DFT results

crystal & symmetry & case & functional & result & measured \\
\hline
NbGeAs & P4/nmm & - & r2SCAN+rVV10 & ΔE$_{f}$ -0.5 eV atom⁻¹ & - \\
C$_{16}$H$_{17}$O$_{2}$N & P2$_{1}$ & - & GW (G₀W₀@r2SCAN) & calculated energy band gap 6.2 eV & - \\
ordered Mg$_{0.5}$Zn$_{0.5}$O & I4$_{1}$/amd & - & the study of doping limits (r2SCAN+rVV10, against HSE06's band edges) & lowest Fermi level attainable by p-type doping, referenced to the VBM -0.12 eV; n-type doping limit below the CBM 0.49 eV & - \\
TcV$_{2}$ & I4/mmm & - & r2SCAN & mean E$_{vac}$ for a set of vacancies 3.77 eV & - \\
ZnLa$_{3}$SrLiSb$_{2}$O$_{12}$ & R3 & - & HSE06 & calculated energy band gap 5.1 eV & - \\
TiMn$_{2}$N$_{3}$ & I4/mmm & - & r2SCAN & net spin moment 0.0 μ_B/atom & - \\
MnP-type FeP & Pnma & (011) surface & RPBE & adsorption energy of atomic hydrogen at the GGA-RPBE level -0.15 eV & - \\
Rh$_{4}$Mg$_{8}$Ca$_{2}$Na & I4/mmm & (110) face & r2SCAN & surface formation energy 0.9 J m-2 & - \\
Ga2GeTe2 & P3m1 & - & r2SCAN+rVV10 & incompressibility 30 GPa & - \\
CuAsF$_{6}$ & R-3 & - & r2SCAN & calculated energy band gap 0.1 eV & - \\
SnBeP$_{2}$ & P-3m1 & - & r2SCAN+rVV10 & net spin moment 0.0 μ_B/atom & - \\
AlLiO$_{2}$ & C2/c & - & HSE06 & average volume per atom 8 A^3/atom & AlLiO2 (P41212): volume = 10.52 Å³/atom (diffraction) \\